DFT results

PBEsol predicts that ordered GaP0.2Sb0.8 (space group Imm2) has a formation energy of -0.15 eV/atom.

r2SCAN gives Ga3NPAs (space group P3m1) a formation energy of -0.26 eV/atom.

HSE06 predicts that PdNiCuSn (space group I-4m2) (remark: doubtful: it includes the strain energy of another functional's geometry) has a formation energy of -0.34 eV/atom.

vdW-DF3-opt1 predicts that H5NBr2 (space group Imm2) has a formation energy of -0.59 eV/atom.

PBEsol predicts that KAuSe (space group Cmcm) (remark: doubtful: it relaxed to a cell whose proportions differ from the given one's by over 8%) has a formation energy of -0.65 eV/atom.

HSE06 predicts that ZrPd2Ag (space group I4/mmm) has a formation energy of -0.67 eV/atom.

LDA gives Mg2RhAl2In (space group C2/m) a formation energy of -0.32 eV/atom.

optB88-vdW predicts that Hf2TiS6 (space group R-3) (remark: doubtful: it includes the strain energy of another functional's geometry) has a formation energy of -1.78 eV/atom.

r2SCAN gives RuAl2 (space group I4/mmm) a formation energy of -0.76 eV/atom.

In the lab, Pt3Al (P4/mbm) shows a formation enthalpy of -280 kJ/mol (quoted from the de Boer 1988 and Pretorius 1991 compilations). LDA+SOC predicts that Pt3Al (space group I4/mcm) has a formation energy of -0.69 eV/atom.

PET-MAD-S 1.6 (machine-learned potential) gives ordered Mg0.375Zn0.625S0.875Se0.125 (space group P3m1) a formation energy of -1.23 eV/atom.

HSE06 predicts that VCoSi (space group F-43m) has a formation energy of -0.44 eV/atom.

MS0 gives BeBiO3 (space group R3) a formation energy of -1.43 eV/atom.

In experiments on Mg2Ge (Fm-3m), the formation enthalpy is -103 kJ/mol (least negative of the published measurements). vdW-DF2 predicts that Mg2Ge (space group P-62m) has a formation energy of -0.18 eV/atom.

SOGGA predicts that Au8Sn (space group I4/mmm) has a formation energy of -0.04 eV/atom.

rMS-RPBEl predicts that PdCuMg2 (space group P4/mmm) has a formation energy of -0.40 eV/atom.

As measured, FeAl2 (P-1) has a formation enthalpy of -18.9 kcal/mol (298 K). RPA@r2SCAN gives FeAl2 (space group Fddd) a formation energy of -0.30 eV/atom.

PBEsol predicts that ScNaF4 (space group P4/mmm) has a formation energy of -3.53 eV/atom.

PBEsol gives NbPd5Zn (space group P4/mmm) a formation energy of -0.41 eV/atom.

r2SCAN+D3(BJ) gives Li2SnI6 (space group R-3) a formation energy of -1.09 eV/atom.

Measurements on InAsO4 (phase not stated) find a formation enthalpy of -233.8 kcal/mol (298 K). SevenNet-0 (machine-learned potential) gives InAsO4 (space group I4_1/amd) a formation energy of -1.39 eV/atom.

PET-OMAD-S (machine-learned potential) predicts that Ga2AlB2N5 (space group R3m) has a formation energy of -0.74 eV/atom.

r2SCAN predicts that Sc2TeS2 (space group Cc) has a formation energy of -1.87 eV/atom.

r2SCAN+rVV10 gives B4NP3 (space group P3m1) a formation energy of -0.32 eV/atom.

LDA gives ordered Hg0.5Zn0.5S0.5Te0.5 (space group I2_12_12_1) a formation energy of -0.41 eV/atom.

r2SCAN predicts that Ni6In2N (space group Fm-3m) has a formation energy of -0.11 eV/atom.

LDA predicts that Hf3S2SeTe3 (space group R3) (remark: doubtful: it includes the strain energy of another functional's geometry) has a formation energy of -1.17 eV/atom.

AM05 predicts that ordered Ba2AsBr0.5I0.5 (space group R-3m) (remark: doubtful: it includes the strain energy of another functional's geometry) has a formation energy of -1.56 eV/atom.

PET-OMat-S (machine-learned potential) predicts that Al6NP5 (space group Pmm2) has a formation energy of -0.65 eV/atom.

PBEsol predicts that CsKS (space group F-43m) has a formation energy of -1.04 eV/atom.

MACE-MPA-0 (machine-learned potential) predicts that Y2ZnNiB2N2 (space group P-4m2) has a formation energy of -0.98 eV/atom.

SCAN predicts that MnSi2 (space group P4/mmm) (remark: doubtful: it includes the strain energy of another functional's geometry) has a formation energy of -0.23 eV/atom.